With DFT (PBEsol), we obtain for rhombohedral Be₃CdSeTe₃ (R3m, no. 160) (remark: doubtful) an εs of 10.
Calculations on orthorhombic PbGe₂S₆ (Fdd2, no. 43) with r2SCAN meta-GGA yield an εs of 10.
Calculations on tetragonal ordered Mg₀.₅Cd₀.₅Se (P4̄m2, no. 115) with DFT (PBEsol) yield an εs of 9.
With DFT-LDA, we obtain for rutile germanium dioxide an εs of 13. In the lab, it shows a static permittivity of 14.5 (single crystal, in the basal plane, infrared reflectance).
Calculations on MgBeGe2P4 (I-4) (on the lattice of MgBeSn2P4) with r2SCAN meta-GGA yield an εs of 12.
With DFT (PBEsol), we obtain for rhombohedral Sc₃In₃GaN₇ (R3m, no. 160) (+1% biaxial strain in the (0001) plane) (remark: doubtful) an εs of 61.
With r2SCAN meta-GGA, we obtain for Na3ScP2O8 (C2/m) an εs of 14.
With r2SCAN meta-GGA, we obtain for monoclinic ordered Na₀.₂₅Li₀.₇₅HSe (C2, no. 5) an εs of 5.
Calculations on Na2ThBr3Cl3 (P31m) with r²SCAN+D3(BJ)-ATM yield an εs of 5.
With r2SCAN meta-GGA, we obtain for orthorhombic LaMoN₃ (Pmc2₁, no. 26) an εs of 131.
With r2SCAN meta-GGA, we obtain for SrPbO3 (R-3) an εs of 12.
With r2SCAN meta-GGA, we obtain for SrAg2SiS3Se (P1) an εs of 13.
With DFT (PBEsol), we obtain for hexagonal SrSiTeO₆ (P6̄c2, no. 188) an εs of 9.
Calculations on InGaAl4P2As4 (Cm) (+2% biaxial strain in the (100) plane) with DFT (PBEsol) (remark: doubtful) yield an εs of 13.
With DFT (PBEsol), we obtain for rhombohedral ZnAlSbTe (R3m, no. 160) (+2% uniaxial strain along [1-100], other dimensions held) (remark: doubtful) an εs of 13.
With DFT (PBEsol), we obtain for tetragonal lithium zinc phosphate (I4̄, no. 82) an εs of 6.
With r2SCAN meta-GGA, we obtain for rhombohedral CsAg₂RhF₆ (R3̄, no. 148) (-0.8% uniaxial strain along [11-20]) an εs of 6.
With DFT (PBEsol), we obtain for orthorhombic InAl₅As₆ (C222, no. 21) an εs of 12.
With r2SCAN meta-GGA, we obtain for Fr2AsCl5 (I4mm) (+1.5% biaxial strain in the (001) plane, other dimensions held) an εs of 7.
With DFT (PBEsol), we obtain for monoclinic ordered SrLaAgSe₀.₅S₂.₅ (Cm, no. 8) (remark: doubtful) an εs of 17.
With r2SCAN meta-GGA, we obtain for tetragonal CsKNaH₂F (I4mm, no. 107) an εs of 10.
Calculations on hexagonal barium platinate (P6₃mc, no. 186) with r2SCAN meta-GGA yield an εs of 13.
Calculations on rhombohedral LiScPb₂O₆ (R3, no. 146) (+0.8% uniaxial strain along [11-20]) with DFT (PBEsol) (remark: doubtful) yield an εs of 19.
With r2SCAN meta-GGA, we obtain for ZnGa2STe2Se (P1) an εs of 11.